DFT results

Task: estimate the HSE12s result for tetragonal HgW8 (I4/mmm).
Answer: calculated band gap 0.00 eV

Q: What does r2SCAN+SOC give for tetragonal Sn3PtLa (I4mm)?
A: The formation energy is -0.69 eV/atom.

Task: estimate the vdW-DF2 result for InGa3P2As2 (P3m1) (at 2 GPa).
Answer: lowest optical phonon at the zone centre (negative if imaginary) 40.66 cm⁻¹

Q: What does r2SCAN meta-GGA give for rhombohedral BiZn3Sr3As2H3 (R3) (at 7.5 GPa)?
A: The lowest optical phonon at the zone centre (negative if imaginary) is 79.92 cm⁻¹.

Q: What does GGA-PBEsol give for rhombohedral ScK2RbBr6 (R3)?
A: The formation energy is -1.88 eV/atom.

Q: What does HSE06 hybrid DFT give for SrPdP (I41md) (-0.5% uniaxial strain along [100]) (remark: without LO-TO splitting)?
A: The highest zone-center phonon frequency is 301 cm-1.

Q: What does r2SCAN meta-GGA give for tetragonal Sn2SrBaN4 (I-4) (-0.5% uniaxial strain along [110])?
A: The static dielectric constant is 16.0.

Task: estimate the HSE06 hybrid DFT result for LaSbS2F2 (Pmn21) (+0.75% biaxial strain in the (001) plane).
Answer: calculated smallest direct gap 2.539 eV

Q: What does r2SCAN meta-GGA give for cubic CsO4Cl (F-43m)?
A: The volume is 20.3 Å³/atom.
Experiment gives it a volume of 21.01 Å³/atom (diffraction).

Task: estimate the HSE06 hybrid DFT result for monoclinic BiSbGeO5 (Cm) (+0.8% uniaxial strain along [001]).
Answer: calculated band gap 3.51 eV

Task: estimate the DFT-LDA result for rhombohedral Pt3Se8 (R-3).
Answer: formation energy -0.26 eV/atom

Q: What does Stillinger-Weber (force field) give for orthorhombic ZnCd3Te2S2 (Pmm2)?
A: The shear modulus (Hill average) is 26.90 GPa, the Young's modulus (Hill average) is 69.36 GPa, the highest zone-centre vibration of the computed cell is 402.6 cm⁻¹, the energy of mixing from Cd3ZnS4 and Cd3ZnTe4 in the Pmm2 structure is 35.87 meV/atom, the Poisson's ratio (Hill average) is 0.289 and the longitudinal speed of sound in a polycrystal is 4.096 km/s.

Task: estimate the B1WC result for triclinic Zn3Mg3S2Se2Te2 (P1) (remark: doubtful: it includes the strain energy of another functional's geometry).
Answer: energy of mixing from Zn3SSeTe and Mg3SSeTe in the Cm structure 20.24 meV/atom

Task: estimate the PET-OMat-S (machine-learned potential) result for tetragonal ZnNiPtMg (I-4m2).
Answer: volume 14.1 Å³/atom

Q: What does HSEsol give for rhombohedral WNbHfC2 (R3m)?
A: The volume is 12.7 Å³/atom.

Task: estimate the r2SCAN+rVV10 result for tetragonal Ni2MoZrGe4 (P4mm).
Answer: net magnetic moment 0.12 μB/atom

Task: estimate the r2SCAN meta-GGA result for CsSrTlI6 (P312).
Answer: mean electronic relative permittivity 3.540 and long-wavelength refractive index (mean over directions) 1.881

Q: What does HSE06 hybrid DFT give for rhombohedral Mg3CdO4 (R-3m)?
A: The calculated smallest direct gap is 4.030 eV.

Q: What does SCAN give for tetragonal Rh3Sc2Y (P4/mmm)?
A: The formation energy is -1.05 eV/atom.

Q: What does r2SCAN meta-GGA give for monoclinic Cu2K6IBr3 (C2) (on the lattice of K6Au2IBr3) (remark: without LO-TO splitting)?
A: The highest zone-center phonon frequency is 138 cm-1.

Task: estimate the DD-r2SCANH result for CuNbO3 (C2/m) (+0.8% biaxial strain in the (001) plane).
Answer: calculated smallest direct gap 2.477 eV
In the lab, unstrained CuNbO3 (C2/m) shows a smallest direct gap of 2.09 eV (powder, diffuse reflectance).

Q: What does r2SCAN meta-GGA give for monoclinic GaSc2N3 (C2/m)?
A: The volume is 10.8 Å³/atom.

Q: What does PET-MAD-S 1.6 (machine-learned potential) give for kotulskite (PdTe) (P63/mmc) (-1.2% biaxial strain in the (10-10) plane) (remark: without LO-TO splitting)?
A: The highest zone-center phonon frequency is 169 cm-1.

Q: What does GGA-PBEsol give for Ca2PtNiGe2 (P-4m2)?
A: The bulk modulus is 67 GPa.